DFT results

With HISS, we obtain for NaCaLaCl6 (P3) (remark: doubtful) a hole mass (harmonic mean over directions) of 2.316 m_e.

Calculations on Ga2AlBAs4 (R3m) with GFN1-xTB (tight binding) yield a volume of 21 Å³/atom.

Calculations on ilmenite-type sodium niobate with DD-r2SCANH yield a calculated smallest direct gap of 6.911 eV. As measured, NaNbO3 (Pbcm) has a smallest direct gap of 4.45 eV (295 K, spectroscopic ellipsometry).

With HSE06 hybrid DFT, we obtain for Sn3PbSi (#160) a calculated band gap of 0.0 eV.

With DFT (PBEsol), we obtain for ordered Zn0.25Cd0.75Se0.5Te0.5 (#35) a hole mass (harmonic mean over directions) of 0.146 m_e, a shear modulus (Hill average) of 16.66 GPa, a Young's modulus (Hill average) of 44.85 GPa, a Poisson's ratio (Hill average) of 0.346 and a longitudinal speed of sound in a polycrystal of 3.507 km/s.

Calculations on LuAl2Si2 (P-3m1) with HSE06 hybrid DFT (remark: without LO-TO splitting) yield a highest zone-center phonon frequency of 391 cm-1.

Calculations on Au2CdSiSe2Te2 (#42) with HSE06 hybrid DFT yield a calculated band gap of 0.3 eV.

Calculations on BeZnSi2Sb3P (P1) with LC-ωPBE yield a volume of 23 Å³/atom.

Calculations on CaAuSi2 (#194) with r2SCAN meta-GGA yield a volume of 20 Å³/atom.

With r2SCAN+SOC, we obtain for ordered Ba0.5Sr0.5MoO4 (#6) (+0.8% isotropic strain within the (100) plane) a volume of 16 Å³/atom.

With PBEsol+U, we obtain for ZnY2GeO6 (#148) a volume of 11 Å³/atom.

Calculations on SrMgO4 (C2) with r2SCAN+D3(BJ)-ATM (remark: without LO-TO splitting) yield a highest zone-center phonon frequency of 880 cm-1.

Calculations on NaSrAs (#216) with r2SCAN meta-GGA yield a calculated band gap of 1.8 eV.

With MS1, we obtain for NiSbAs (#31) a volume of 18 Å³/atom.

With PET-OMAD-S (machine-learned potential), we obtain for LiY4Zn2Al (#166) a bulk modulus of 51 GPa.

With r2SCAN meta-GGA, we obtain for FeRuGa6 (#31) a formation energy of -0.2 eV/atom.

With DFT (PBEsol), we obtain for LaGa2Cu3O6 (#12) (remark: doubtful: it relaxed to a cell whose proportions differ from the given one's by over 8%) a volume of 13 Å³/atom.

With DFT-LDA, we obtain for lead(IV) sulfide (PbS2) (#136) (remark: without LO-TO splitting) a highest zone-center phonon frequency of 304 cm-1.

With evGW0@r2SCAN, we obtain for ordered Rb2Se0.5Te0.5 (#166) (-2.4% isotropic strain within the (11-20) plane) a calculated smallest direct gap of 3.746 eV.

Calculations on ordered In0.6Ga0.4Bi (#160) with DFT (PBEsol) yield a lowest optical phonon at the zone centre (negative if imaginary) of 18.35 cm⁻¹.

With HSE06 hybrid DFT, we obtain for Zr2WMo3 (R-3m) a density of states within about 0.2 eV of the Fermi level of 0.375 states/eV per atom, a shear modulus (Hill average) of 74.36 GPa, a Young's modulus (Hill average) of 199.8 GPa, an elastic constant C11 of 312.5 GPa, an elastic constant C12 of 162.0 GPa and an elastic constant C13 of 159.3 GPa.

With r2SCAN+D3(BJ)-ATM, we obtain for RbScTeSe (#1) a volume of 30 Å³/atom.

With PBEsol+DMFT, we obtain for Co2Ir (#187) (lattice parameters set to Ru2Ir values) a calculated band gap of 0.0 eV.

With DFT (PBEsol), we obtain for Y2RuMg (P4/mmm) a resistivity times mean free path, ρλ (mean over directions) of 16.19 10⁻¹⁶ Ω m², a resistivity times mean free path, ρλ (in the basal plane) of 18.77 10⁻¹⁶ Ω m², a resistivity times mean free path, ρλ (along c) of 12.70 10⁻¹⁶ Ω m², a Poisson's ratio (Hill average) of 0.301, a longitudinal speed of sound in a polycrystal of 4.139 km/s and a transverse speed of sound in a polycrystal of 2.209 km/s.

With DFT (PBEsol), we obtain for BaMgBO3F (#174) a lowest optical phonon at the zone centre (negative if imaginary) of 129.8 cm⁻¹, a mean electronic relative permittivity of 2.897, a long-wavelength refractive index (mean over directions) of 1.702 and a birefringence (extraordinary less ordinary index) of -0.030.

Calculations on SrAu2Si2 (#139) (lattice parameters set to LaAu2Si2 values) with r2SCAN+SOC yield a density of states within about 0.2 eV of the Fermi level of 0.281 states/eV per atom.

With MS1, we obtain for RbZn4P2As (P4/mmm) a formation energy of -0.3 eV/atom.

Calculations on Zr3Pb (P63/mmc) with DFT (PBEsol) yield a volume of 22 Å³/atom.

Calculations on InGaAl3Sb5 (Imm2) with DFT-LDA (remark: without LO-TO splitting) yield a highest zone-center phonon frequency of 337 cm-1.

With DFT (PBEsol), we obtain for ordered Rb0.5Na0.5ZnAs (#164) a mean electron effective mass of 0.04 m_e.

Calculations on Bi3SbO2S4 (#8) with GW (G₀W₀@r2SCAN) yield a calculated band gap of 2.0 eV.

Calculations on ZnSc2InN (P4/mmm) with r2SCAN meta-GGA (remark: without LO-TO splitting) yield a highest zone-center phonon frequency of 379 cm-1.